DFT results

crystal  space group  system  method  volume per atom [A^3/atom]  expt.
HfSi7C8  Pm  -  PET-OMAD-S+D3(BJ) (machine-learned potential)  10.8  -
Hf$_{2}$TiGeSi$_{4}$  Pm  -  PET-OMat-S (machine-learned potential)  16.9  -
In$_{2}$O$_{3}$ (indium oxide)  R$\bar{3}$m  -  PBEsol  27.8  In2O3 (R-3c): volume 12.61 Å³/atom (diffraction)
Sr$_{2}$SbNbO$_{6}$  Pmm2  -  r2SCAN  16.9  -
chalcopyrite cadmium tin arsenide  -  -  PBEsol  28.0  -
BaSrHfTiO6  Pmmm  -2% uniaxial strain along [001]  PBE+U  13.5  -
tellurium-I  -  -  PBE+D3(BJ)  31.8  volume 33.77 Å³/atom (diffraction)
Cd2SSe  I212121  +2% biaxial strain in the (001) plane  PET-OMat-S (machine-learned potential)  28.3  -
MoAs (molybdenum monoarsenide)  I4$_{1}$md  -1% biaxial strain parallel to (001)  PBEsol  15.8  -
RhCo  P6$_{3}$/mmc  -  MACE-MPA-0 (machine-learned potential)  12.9  -
Pt5ZnSi  P4/mmm  -  MACE-MPA-0 (machine-learned potential)  15.4  -
Mg$_{2}$PtPd  Fm$\bar{3}$m  -  PET-OMat-S (machine-learned potential)  16.0  -
ordered Hg$_{0.5}$Zn$_{0.5}$Se$_{0.5}$Te$_{0.5}$  R3m  uniaxial strain ∥ [11$\bar{2}$0]: +2%  Stillinger-Weber (force field)  28.4  -
wurtzite gallium phosphide  P6$_{3}$mc  -  r2SCAN  20.3  GaP (F-43m): volume 20.24 Å³/atom (diffraction)
CdSnSb2  I-42d  +0.75% biaxial strain in the (001) plane  r2SCAN  35.2  -
hcp Cd  P63/mmc  -  PBEsol  21.2  volume 21.59 Å³/atom (diffraction)